Ga2SeS (R3m, rhombohedral), biaxial ε_∥ = -1%, (0001) plane | r2SCAN+D3(BJ) | cell length a 3.630 Å | c-axis lattice parameter 23.80 Å | density 4.592 g/cm^3 | mean nearest-neighbour (NN) spacing 2.382 Å | shortest S–neighbor distance in the first coordination shell 2.344 Å | d_max from S to its first coordination shell 2.344 Å
Co (Pm-3n) | r²SCAN | cell length a 4.439 Å | density 8.951 g/cm^3 | mean nearest-neighbour (NN) spacing 2.285 Å; vs experimental value: Co (α): density = 8.9 g/cm³ (293 K)
In6AgBa (P4/mmm, tetragonal) | r²SCAN | cell length a 5.001 Å | c-axis lattice parameter 8.904 Å | density 6.965 g/cm^3 | mean nearest-neighbour (NN) spacing 2.994 Å
Ga3Al2P4Sb (R3m), -2.25% biaxial strain in the (11-20) plane | r²SCAN | cell length a 3.903 Å | c-axis lattice parameter 47.43 Å | density 3.980 g/cm^3 | mean nearest-neighbour (NN) spacing 2.351 Å | shortest Ga–neighbor distance in the first coordination shell 2.317 Å | d_max from Ga to its first coordination shell 2.595 Å
Bi8Ga3In5 (C2/m, monoclinic) | r²SCAN | cell length a 15.40 Å | b lattice parameter 8.596 Å | c-axis lattice parameter 7.396 Å | density 8.809 g/cm^3 | mean nearest-neighbour (NN) spacing 3.013 Å | conventional unit-cell parameter β 109.0 deg
Bi2SnIn9 (P4/mmm, tetragonal) | r²SCAN | cell length a 4.588 Å | c-axis lattice parameter 15.85 Å | density 7.814 g/cm^3 | mean nearest-neighbour (NN) spacing 3.245 Å | shortest Sn–neighbor distance in the first coordination shell 3.244 Å | d_max from Sn to its first coordination shell 3.420 Å
Ag3Ba2YO6 (P4/mmm, tetragonal) | r²SCAN | cell length a 4.064 Å | c-axis lattice parameter 12.38 Å | density 6.360 g/cm^3 | mean nearest-neighbour (NN) spacing 2.220 Å | shortest Ag–neighbor distance in the first coordination shell 2.023 Å | d_max from Ag to its first coordination shell 2.044 Å
GaCo3 (Fm-3m, cubic) | r²SCAN | cell length a 5.673 Å | density 8.966 g/cm^3 | mean nearest-neighbour (NN) spacing 2.457 Å
Pt2Mo3W3 (P-4m2, tetragonal), biaxial ε_∥ = +2.4%, (001) plane | r²SCAN | cell length a 4.064 Å | c-axis lattice parameter 7.651 Å | density 16.16 g/cm^3 | mean nearest-neighbour (NN) spacing 2.790 Å | shortest Mo–neighbor distance in the first coordination shell 2.789 Å | d_max from Mo to its first coordination shell 2.874 Å
Bi2ZrTi3P2 (P-6m2, hexagonal), P = 2.5 GPa | r²SCAN | cell length a 3.698 Å | c-axis lattice parameter 25.91 Å | density 7.735 g/cm^3 | mean nearest-neighbour (NN) spacing 2.579 Å | shortest Bi–neighbor distance in the first coordination shell 2.888 Å | d_max from Bi to its first coordination shell 2.998 Å
CoRuMo (P63/mmc, hexagonal), uniaxial strain ε = +1.5% along [1-100] | r²SCAN | cell length a 4.195 Å | c-axis lattice parameter 5.214 Å | density 10.81 g/cm^3 | mean nearest-neighbour (NN) spacing 2.469 Å | shortest Ru–neighbor distance in the first coordination shell 2.607 Å | d_max from Ru to its first coordination shell 2.766 Å
Sr4Ga3Si (Pmm2) | r²SCAN | cell length a 4.322 Å | b lattice parameter 4.730 Å | c-axis lattice parameter 11.86 Å | density 4.025 g/cm^3 | mean nearest-neighbour (NN) spacing 2.967 Å
C28H16N2 (C2/c, monoclinic) | r2SCAN+D3(BJ) | cell length a 10.87 Å | b lattice parameter 23.83 Å | c-axis lattice parameter 7.126 Å | density 1.381 g/cm^3 | mean nearest-neighbour (NN) spacing 1.162 Å | conventional unit-cell parameter β 97.46 deg; vs experimental value: a = 11.053, b = 23.965, c = 7.263 Å (190 K, on the paper's own axes)
Na4Si3Ge (Pmm2, orthorhombic), biaxial ε_∥ = +0.5%, (010) plane | r²SCAN | cell length a 3.841 Å | b lattice parameter 4.677 Å | c-axis lattice parameter 10.72 Å | density 2.146 g/cm^3 | mean nearest-neighbour (NN) spacing 2.724 Å | shortest Na–neighbor distance in the first coordination shell 3.096 Å
IrBaK2O5 (Immm, orthorhombic) | r²SCAN | cell length a 3.846 Å | b lattice parameter 5.909 Å | c-axis lattice parameter 12.58 Å | density 5.665 g/cm^3 | mean nearest-neighbour (NN) spacing 2.203 Å | shortest Ir–neighbor distance in the first coordination shell 1.923 Å
YbBi2O4I (P4/mmm) | r²SCAN | cell length a 3.899 Å | c-axis lattice parameter 9.729 Å | density 8.779 g/cm^3 | mean nearest-neighbour (NN) spacing 2.405 Å; vs experimental value: a = 3.875, c = 9.548 Å (diffraction)
BiIn3Au2Pd10 (Pmmm, orthorhombic) | r²SCAN | cell length a 5.785 Å | b lattice parameter 5.837 Å | c-axis lattice parameter 7.903 Å | density 12.52 g/cm^3 | mean nearest-neighbour (NN) spacing 2.835 Å
K2NaYCl6 (R-3), +3% biaxial strain in the (0001) plane | HSE | cell length a 7.742 Å | c-axis lattice parameter 17.73 Å | density 2.181 g/cm^3 | mean nearest-neighbour (NN) spacing 2.782 Å | shortest Na–neighbor distance in the first coordination shell 2.885 Å | d_max from Na to its first coordination shell 2.885 Å
Nb2FeCa3O9 (P-3m1, trigonal), P = 6 GPa | GGA-PBEsol | cell length a 5.505 Å | c-axis lattice parameter 6.772 Å | density 4.726 g/cm^3 | mean nearest-neighbour (NN) spacing 2.091 Å | shortest Fe–neighbor distance in the first coordination shell 1.950 Å | d_max from Fe to its first coordination shell 1.950 Å
MgPd3 (I4/mmm, tetragonal) | r²SCAN | cell length a 3.965 Å | c-axis lattice parameter 7.766 Å | density 9.344 g/cm^3 | mean nearest-neighbour (NN) spacing 2.775 Å
CuCrO2 (P63/mmc), -0.75% biaxial strain in the (0001) plane | GGA-PBEsol | cell length a 2.942 Å | c-axis lattice parameter 11.36 Å | density 5.754 g/cm^3 | mean nearest-neighbour (NN) spacing 1.871 Å | shortest Cr–neighbor distance in the first coordination shell 1.973 Å | d_max from Cr to its first coordination shell 1.973 Å; vs experimental value: unstrained CuCrO2 (P63/mmc): a = 2.974, c = 11.4 Å (diffraction)
Mn8Ge (I4/mmm), +1.6% biaxial strain in the (001) plane | r²SCAN | cell length a 7.570 Å | c-axis lattice parameter 3.434 Å | density 8.644 g/cm^3 | mean nearest-neighbour (NN) spacing 2.368 Å | shortest Mn–neighbor distance in the first coordination shell 2.319 Å | d_max from Mn to its first coordination shell 2.683 Å
Ti2TaMoGeSi (Pm) | r²SCAN | cell length a 7.197 Å | b lattice parameter 3.508 Å | c-axis lattice parameter 7.367 Å | density 8.453 g/cm^3 | mean nearest-neighbour (NN) spacing 2.571 Å | conventional unit-cell parameter β 90.73 deg
InAlPAs (Pmm2) | r²SCAN | cell length a 4.070 Å | b lattice parameter 4.097 Å | c-axis lattice parameter 5.793 Å | density 4.258 g/cm^3 | mean nearest-neighbour (NN) spacing 2.455 Å
Al2W (P6422, hexagonal) | r²SCAN | cell length a 4.834 Å | c-axis lattice parameter 6.756 Å | density 8.664 g/cm^3 | mean nearest-neighbour (NN) spacing 2.645 Å; vs experimental value: a = 4.742, c = 6.606 Å (X-ray diffraction)
Ni3CoSiGe (P3m1, trigonal) | r²SCAN | cell length a 3.905 Å | c-axis lattice parameter 4.988 Å | density 8.464 g/cm^3 | mean nearest-neighbour (NN) spacing 2.323 Å | shortest Co–neighbor distance in the first coordination shell 2.449 Å | d_max from Co to its first coordination shell 2.626 Å
AuSi4Sb2 (C2/m), +2% biaxial strain in the (001) plane | r²SCAN | cell length a 14.12 Å | b lattice parameter 3.877 Å | c-axis lattice parameter 6.284 Å | density 5.866 g/cm^3 | mean nearest-neighbour (NN) spacing 2.512 Å | shortest Sb–neighbor distance in the first coordination shell 2.633 Å
TiZrHfSe6 (Cm, monoclinic), uniaxial strain ε = +1% along [100] | HSE06+D3 | cell length a 19.32 Å | b lattice parameter 3.686 Å | c-axis lattice parameter 6.238 Å | density 5.919 g/cm^3 | mean nearest-neighbour (NN) spacing 2.608 Å | shortest Zr–neighbor distance in the first coordination shell 2.666 Å
Ga2Al2ScN5 (I-4m2, tetragonal), biaxial ε_∥ = +1%, (001) plane | HSE | cell length a 3.224 Å | c-axis lattice parameter 22.41 Å | density 4.399 g/cm^3 | mean nearest-neighbour (NN) spacing 1.943 Å | shortest Sc–neighbor distance in the first coordination shell 2.072 Å | d_max from Sc to its first coordination shell 2.072 Å
RuIn3 (P42/mnm) | r²SCAN | cell length a 7.022 Å | c-axis lattice parameter 7.298 Å | density 8.224 g/cm^3 | mean nearest-neighbour (NN) spacing 2.669 Å; vs experimental value: a = 6.995, c = 7.236 Å (powder X-ray diffraction)
wolframite TaInO4, uniaxial strain ε = -2% along [100] | GGA-PBEsol | cell length a 4.744 Å | b lattice parameter 5.862 Å | c-axis lattice parameter 5.203 Å | density 8.259 g/cm^3 | mean nearest-neighbour (NN) spacing 1.966 Å | shortest In–neighbor distance in the first coordination shell 2.128 Å; vs experimental value: TaInO4 (P2/c): a = 4.829, b = 5.779, c = 5.159 Å (powder XRD, on the paper's own axes)
C8H6N2O2Te4 (P-1, triclinic) | r2SCAN+D3(BJ) | cell length a 4.190 Å | b lattice parameter 6.836 Å | c-axis lattice parameter 11.69 Å | density 3.478 g/cm^3 | mean nearest-neighbour (NN) spacing 1.364 Å | shortest H–neighbor distance in the first coordination shell 1.086 Å